DFT results

BaCaCdP₂ (Cmc2₁, orthorhombic) | HSE06 hybrid DFT | V/N 26.6 Å³/atom
Li₂CuAuO₄ (Cmme, orthorhombic) | r2SCAN meta-GGA | V/N 10.7 Å³/atom
NaCrSe₂ (Fd-3m, cubic) | r2SCAN meta-GGA | V/N 20.4 Å³/atom; vs measured: NaCrSe2 (R-3m): volume 20.34 Å³/atom (4 K, diffraction)
Sr₂LuTa₃O₁₁ (R-3c, rhombohedral) | HSE06 hybrid DFT | V/N 12.6 Å³/atom
HSQ (R-3, rhombohedral) | r2SCAN+rVV10 | V/N 12.1 Å³/atom; vs measured: volume 12.79 Å³/atom (100 K, diffraction)
RbSc₂SbS₅ (C2/m, monoclinic) | r2SCAN+rVV10 | V/N 25.1 Å³/atom
ZrNbMoB6 (R-3m) | GGA-PBE | V/N 9.6 Å³/atom
iron trifluoride (Pnma, orthorhombic) | r2SCAN+U | V/N 13.1 Å³/atom; vs measured: FeF3 (R-3c): volume 12.98 Å³/atom (diffraction)